Computed values

Y9AlGe3S21 (R3, No. 146) by r²SCAN => barycentre of the filled part of the S 3p band referenced to the valence band edge E_v -2.17 eV
FeAl2 (Cmcm, No. 63) by r²SCAN => average on-site plus induced spin moment μ_s per Fe 1.63 μB
Mg3PdCu (Cmcm, No. 63) by r²SCAN => reflectance (λ = 450 nm) 66 %, reflectance (λ = 550 nm) 69 %, reflectance (λ = 633 nm) 70 %, reflectance (λ = 650 nm) 71 %
MgPt5Ga (P4/mmm, No. 123) by r²SCAN => ρλ product along the least favorable axis 9.39 ×10⁻¹⁶ Ω m²
Sc4CoIr (C2/c, No. 15) by r²SCAN => magnetic moment per atom 0.00 μB per atom
Ag2Au4Ga (C2/m, No. 12) by r²SCAN => computed bandgap 0.00 eV
MgZrIrIn (F-43m) by r²SCAN => energy above the hull (EAH) 28 meV atom⁻¹, E_coh per atom 4.81 eV per atom, density 9.78 g/cm³, ΔH_f (incl. SOC) -0.575 eV per atom
NaLi2SbCl8 (P-1, No. 2) by r2SCAN with spin–orbit coupling => valence-band spin splitting 0.00 meV, α (VB spin splitting) 0.00 eV Å, conduction-band spin splitting 0.00 meV, conduction-band spin-splitting coefficient α 0.00 eV Å
NaSr2AlP3 (C2/m, No. 12) by r²SCAN => ∂E_g/∂p -13.2 meV/GPa, computed slope of E_g versus the natural logarithm of volume 0.65 eV, computed change in the smallest direct energy gap per unit volumetric strain 0.65 eV, bulk modulus 49.3 GPa
CrCo2Rh (I-4m2, No. 119) by r²SCAN => shear modulus 105 GPa, E 261 GPa, Poisson's ratio 0.25, density 9.25 g/cm³, bulk modulus 175 GPa, universal elastic anisotropy index 0.95
TlCrOsO6 (P312, No. 149) by r²SCAN => average Bader volume per Tl atom 16.5 Å^3, average Bader volume per Cr atom 7.2 Å^3, average Bader volume per Os atom 10.2 Å^3, average Bader volume per O atom 12.2 Å^3
C12H8CoCuN8O4 (C2/c) by r2SCAN+rVV10 => d_NN(C–H) 1.08 Å, nearest-neighbour spacing d(N–N) 1.15 Å, d_NN(C–O) 1.26 Å, d_NN(C–N) 1.34 Å, nearest-neighbour spacing d(C–C) 1.38 Å, d_NN(Cu–O) 1.95 Å
V4Ga2N (I4_1/amd, No. 141) by r²SCAN => ρλ product along the least favorable axis 49.1 ×10⁻¹⁶ Ω m², degree of spin polarization of the current -4 %
Ti2Pd2In (P42/mnm) by r²SCAN => energy width ΔE of the hyperbolic window 0.00 eV, mean imaginary part of the interband dielectric function from 800 to 2500 nm 44
MnFeRh4Al2 (P4/mmm, No. 123) by r²SCAN => local magnetic moment on Mn 3.84 μB, local magnetic moment on Fe 3.40 μB, local magnetic moment on Rh 0.52 μB
Tl4PaNp3O12 (R-3, No. 148) by r2SCAN+U => local magnetic moment on Np 1.76 μB
LiLaSn2 (Cmcm, No. 63) by r²SCAN => computed bandgap 0.00 eV
Zr4IrN2 (Cmcm, No. 63) by r²SCAN => formation energy per atom -1.44 eV per atom
Sc5ZrZn4 (P4/mmm, No. 123) by r²SCAN => real part of the dielectric function at 633 nm 0.36, absorptive part ε_2 of the complex permittivity for 633 nm light 17
Ba2Pt6CuSi (R-3m, No. 166) by r²SCAN => Im ε_inter at ħω = 3 eV 13, Im ε_inter at ħω = 5 eV 5.7
Ru2WSi (P4/mmm, No. 123) by r²SCAN => shear modulus 159 GPa, E 408 GPa, Poisson's ratio 0.28, density 12.8 g/cm³, bulk modulus 312 GPa, universal elastic anisotropy index 0.22
MgNi4Sn5 (C2/m) by r²SCAN => main component V_zz of the EFG tensor at Mg 2.04 ×10²¹ V/m², quadrupole asymmetry parameter for magnesium 0.19, magnitude of e²qQ/h at the Mg site 9.81 MHz, highest NQR transition frequency for Mg 2.92 MHz
Sr2Al3Ge (R-3m, No. 166) by r²SCAN => ⟨q_Bader⟩(Sr) 1.23 e, ⟨q_Bader⟩(Al) -0.30 e, ⟨q_Bader⟩(Ge) -1.57 e
Y4ZnS3 (I4/mmm, No. 139) by r²SCAN => ⟨q_Bader⟩(Y) 1.70 e, ⟨q_Bader⟩(Zn) -1.87 e, ⟨q_Bader⟩(S) -1.64 e
Ba6Rh2AsBr3 (C2/m, No. 12) by r2SCAN+rVV10 => ⟨q_Bader⟩(Ba) 1.25 e, ⟨q_Bader⟩(Rh) -1.60 e, ⟨q_Bader⟩(As) -1.78 e, ⟨q_Bader⟩(Br) -0.85 e
MgAl2TeO6 (C2/c) by r²SCAN => occupation n_2p per O atom 5.2, barycentre of the filled part of the O 2p band referenced to the valence band edge E_v -3.08 eV
Ag2SO4 (Fd-3m, No. 227) by r²SCAN => computed bandgap 1.57 eV [measured: Ag2SO4 (Fddd): optical gap = 3.86 eV (at room temperature, by diffuse reflectance, on a polycrystalline sample)]
K4TlPu3O12 (Fmmm, No. 69) by r²SCAN => average volume per atom 16.5 Å^3/atom
Ta3WMo8 (Immm, No. 71) by r²SCAN => average volume per atom 16.2 Å^3/atom
Y3Mg3PdAu2 (P-62m, No. 189) by r²SCAN => reflectance (λ = 450 nm) 49 %, reflectance (λ = 550 nm) 66 %, reflectance (λ = 633 nm) 62 %, reflectance (λ = 650 nm) 61 %
Na4MgF6 (R-3c, No. 167) by r²SCAN => main component V_zz of the EFG tensor at Mg 0.028 ×10²¹ V/m², quadrupole asymmetry parameter for magnesium 0.00, magnitude of e²qQ/h at the Mg site 0.136 MHz, highest NQR transition frequency for Mg 0.041 MHz, main component V_zz of the EFG tensor at F 1.36 ×10²¹ V/m², quadrupole asymmetry parameter for fluorine 0.68
Ag2Se (P4/nmm, No. 129) by r2SCAN+rVV10 => shear modulus 12.9 GPa, E 34.2 GPa, Poisson's ratio 0.33, density 7.02 g/cm³, bulk modulus 31.5 GPa, universal elastic anisotropy index 2.9 [measured: Ag2Se (P212121): density = 8 g/cm³]